DFT results

Within DFT-PBEsol, 2H-zinc(II) sulfide is found to have an elastic constant C33 of 150 GPa, an elastic constant C44 of 28.6 GPa and an elastic constant C66 of 33.5 GPa. When it is measured, the C33 is 138 GPa (single crystal, ultrasonic), the C44 is 28.6 GPa and the C66 is 32.4 GPa.
dilithium tetraborate [I4₁cd, tetragonal] was studied in DFT-HSE06, where its elastic constant C33 equals 42.2 GPa, its elastic constant C44 equals 58.0 GPa and its elastic constant C66 equals 58.8 GPa. When it is measured, the C33 is 55.4 GPa (tetragonal), the C44 is 57.3 GPa (tetragonal) and the C66 is 46 GPa (single crystal).
Within vdW-DF3-opt2, reedmergnerite (NaSi₃BO₈) is found to have an elastic constant C33 of 117 GPa, an elastic constant C44 of 56.3 GPa and an elastic constant C66 of 37.3 GPa.
Within r2SCAN+rVV10, lutetium [P6₃/mmc, hexagonal] is found to have an elastic constant C33 of 103 GPa, an elastic constant C44 of 37.2 GPa and an elastic constant C66 of 33.7 GPa. Experimentally, Lu (P63/mmc) has a C33 of 80.86 GPa (hcp, single crystal, 300 K, adiabatic), a C44 of 27.74 GPa (hcp, single crystal, 147.4 K) and a C66 of 28.03 GPa (hcp, single crystal, 198 K).
Within HSEsol, C15 ZrMo₂ is found to have an elastic constant C33 of 297 GPa, an elastic constant C44 of 77.4 GPa and an elastic constant C66 of 77.4 GPa.
bismuth copper oxyselenide [P4/nmm, tetragonal] was studied in DFT-HSE06, where its elastic constant C33 equals 108 GPa, its elastic constant C44 equals 30.7 GPa and its elastic constant C66 equals 48.7 GPa.
Within DFT-PBEsol, sodium magnesium fluoride [Pnma, orthorhombic] is found to have an elastic constant C33 of 120 GPa, an elastic constant C44 of 38.8 GPa and an elastic constant C66 of 43.6 GPa.
Within DFT-PBEsol, body-centered cubic molybdenum is found to have an elastic constant C33 of 500 GPa, an elastic constant C44 of 107 GPa and an elastic constant C66 of 107 GPa. When it is measured, the C44 is 110 GPa (bcc).
δ-aluminum oxide hydroxide [Pmn2₁, orthorhombic] was studied in rVV10, where its elastic constant C33 equals 305 GPa, its elastic constant C44 equals 143 GPa and its elastic constant C66 equals 113 GPa.
Within rVV10, half-Heusler zirconium nickel tin [F4̄3m, cubic] is found to have an elastic constant C33 of 222 GPa, an elastic constant C44 of 65.2 GPa and an elastic constant C66 of 65.2 GPa.
Within rev-vdW-DF2, wolframite indium tantalate is found to have an elastic constant C33 of 288 GPa, an elastic constant C44 of 74.4 GPa and an elastic constant C66 of 70.2 GPa.
beryllium aluminum oxide [Pnma, orthorhombic] was studied in PBE0, where its elastic constant C33 equals 533 GPa, its elastic constant C44 equals 149 GPa and its elastic constant C66 equals 147 GPa.
Within rev-vdW-DF2, rock-salt titanium monocarbide [Fm3̄m, cubic] is found to have an elastic constant C33 of 540 GPa, an elastic constant C44 of 171 GPa and an elastic constant C66 of 171 GPa. As measured, it has a C44 of 175 GPa.
Within OFR2, hexagonal close-packed zinc is found to have an elastic constant C33 of 61.6 GPa, an elastic constant C44 of 36.2 GPa and an elastic constant C66 of 77.9 GPa. In experiments on it, the C33 is 61 GPa (single crystal, 298 K, adiabatic), the C44 is 38.3 GPa (hcp, single crystal, 298 K) and the C66 is 63.6 GPa (hcp, 295 K).
C15 CaAl₂ was studied in DFT-PBE, where its elastic constant C33 equals 111 GPa, its elastic constant C44 equals 40.1 GPa and its elastic constant C66 equals 40.1 GPa.
Within DFT (LDA), BaV₆O₁₁ [P6₃/mmc, hexagonal] is found to have an elastic constant C33 of 325 GPa, an elastic constant C44 of 111 GPa and an elastic constant C66 of 106 GPa.
Within HSEsol, rock-salt AgBr [Fm-3m] is found to have an elastic constant C33 of 71.8 GPa, an elastic constant C44 of 8.3 GPa and an elastic constant C66 of 8.3 GPa. Experimentally, it has a C44 of 7.24 GPa (NaCl type, single crystal, 300 K, adiabatic).
Within vdW-DF-cx, LaCOB [Cm, monoclinic] is found to have an elastic constant C33 of 154 GPa, an elastic constant C44 of 29.5 GPa and an elastic constant C66 of 45.2 GPa.
Within MS2, eskolaite (chromic oxide) is found to have an elastic constant C33 of 353 GPa, an elastic constant C44 of 157 GPa and an elastic constant C66 of 107 GPa. Experiment gives it a C33 of 362 GPa (eskolaite, 298 K) and a C44 of 159 GPa (single crystal).
Within revTPSS, scheelite-type lead(II) molybdate is found to have an elastic constant C33 of 92.3 GPa, an elastic constant C44 of 25.0 GPa and an elastic constant C66 of 38.0 GPa. Experiment gives PbMoO4 (I41/a) a C33 of 95.2 GPa (experiment of Gabrielyan 1975), a C44 of 26.4 GPa (wulfenite, single crystal, 298 K) and a C66 of 33.7 GPa (experiment of Coquin 1971).
fluorite-type AuGa₂ was studied in r2SCAN+rVV10, where its elastic constant C33 equals 114 GPa, its elastic constant C44 equals 24.6 GPa and its elastic constant C66 equals 24.6 GPa.
Within BEEF-vdW, vanadium [Im3̄m, cubic] is found to have an elastic constant C33 of 264 GPa, an elastic constant C44 of 21.7 GPa and an elastic constant C66 of 21.7 GPa. Experiment gives it a C44 of 42.6 GPa (single crystal, 300 K).
zinc-blende beryllium telluride was studied in MS2, where its elastic constant C33 equals 105 GPa, its elastic constant C44 equals 54.1 GPa and its elastic constant C66 equals 54.1 GPa.
Within rVV10, L12 scandium trialuminide is found to have an elastic constant C33 of 182 GPa, an elastic constant C44 of 73.4 GPa and an elastic constant C66 of 73.4 GPa.
Within BLYP, Ca₃Fe₂Si₃O₁₂ [Ia3̄d, cubic] is found to have an elastic constant C33 of 229 GPa, an elastic constant C44 of 69.7 GPa and an elastic constant C66 of 69.7 GPa. Measurements on it find a C44 of 85 GPa (andradite, garnet, single crystal, 298 K, 96 mol% andradite).
Within PBE+D3, BaFeSi₄O₁₀ [P4/ncc, tetragonal] (remark: D3 may have made this false) is found to have an elastic constant C33 of 92.1 GPa, an elastic constant C44 of 18.9 GPa and an elastic constant C66 of 40.9 GPa.
Within SCAN, α-Sn [Fd-3m] is found to have an elastic constant C33 of 63.6 GPa, an elastic constant C44 of 28.8 GPa and an elastic constant C66 of 28.8 GPa. When it is measured, the C44 is 36.2 GPa (inelastic neutron scattering).
Within r2SCAN+rVV10, alpha-thallium metal is found to have an elastic constant C33 of 59.2 GPa, an elastic constant C44 of 8.5 GPa and an elastic constant C66 of 3.9 GPa. In experiments on Tl (P63/mmc), the C33 is 52.8 GPa (single crystal, 300 K, ultrasonic pulse-echo), the C44 is 7.3 GPa (hexagonal, single crystal, 298 K) and the C66 is 2.7 GPa (hexagonal, single crystal, 298 K).
Within AM05, hexagonal magnesium diboride is found to have an elastic constant C33 of 266 GPa, an elastic constant C44 of 77.3 GPa and an elastic constant C66 of 186 GPa.
stibnite Sb2S3 [Pnma] was studied in DFT-PBE, where its elastic constant C33 equals 33.3 GPa, its elastic constant C44 equals 22.3 GPa and its elastic constant C66 equals 1.1 GPa.
Ba2YCu4O8 [Cmmm] was studied in revPBE+D3, where its elastic constant C33 equals 182 GPa, its elastic constant C44 equals 10.5 GPa and its elastic constant C66 equals 52.1 GPa.
bixbyite indium sesquioxide [Ia3̄, cubic] was studied in SCAN, where its elastic constant C33 equals 259 GPa, its elastic constant C44 equals 70.7 GPa and its elastic constant C66 equals 70.7 GPa.